rVV10 run on BiAlSb2S6 in R3m, no. 160 finished: mean atomic volume = 24 Å³/atom
PBEsol run on MgCd2Se2Te in Cm finished: mean atomic volume = 30 Å³/atom
BEEF-vdW run on Ti4TaV3Mn2 in Amm2, no. 38, +1% [100] uniaxial strain finished: mean atomic volume = 15 Å³/atom
PBEsol run on YPd3Au2 in Cmmm, no. 65 finished: mean atomic volume = 18 Å³/atom
PET-MAD-S 1.6 (machine-learned potential) run on zinc silicon nitride in R-3m, no. 166, +0.8% [0001] uniaxial strain finished: mean atomic volume = 9 Å³/atom
LDA run on L12 Pt3Cd, ε_biax = -1.6% in the (001) plane finished: mean atomic volume = 15 Å³/atom
BEEF-vdW run on SrPbCu2As2 in P-3m1, no. 164 finished: mean atomic volume = 23 Å³/atom
LDA run on body-centered tetragonal indium finished: mean atomic volume = 25 Å³/atom; vs measured: volume = 26.02 Å³/atom (diffraction)
TM run on Ti2ZnN in P63/mmc, no. 194, ε_biax = -1% in the (0001) plane finished: mean atomic volume = 13 Å³/atom
PET-OMat-S (machine-learned potential) run on Zn7S2Se2Te3 in R3m finished: mean atomic volume = 25 Å³/atom
B3LYP run on CuCd2GaTe4 in I-42m, no. 121 finished: mean atomic volume = 33 Å³/atom
HSE06 run on Co2ZnSn in Fm-3m, no. 225, ε_biax = +0.8% in the (110) plane (remark: doubtful) finished: mean atomic volume = 15 Å³/atom
PET-MAD-S 1.6 (machine-learned potential) run on Si2CGe in Pmm2, no. 25, -0.75% [010] uniaxial strain finished: mean atomic volume = 15 Å³/atom
PBEsol run on Be2Al2Si2P5N in P1, no. 1, -2.4% [100] uniaxial strain finished: mean atomic volume = 16 Å³/atom
EAM (force field) run on MgZrNi2 in Fm-3m, no. 225 finished: mean atomic volume = 16 Å³/atom
r2SCAN run on Pb2TiNbO6 in P4/mmm, no. 123, ε_biax = +1% in the (001) plane finished: mean atomic volume = 13 Å³/atom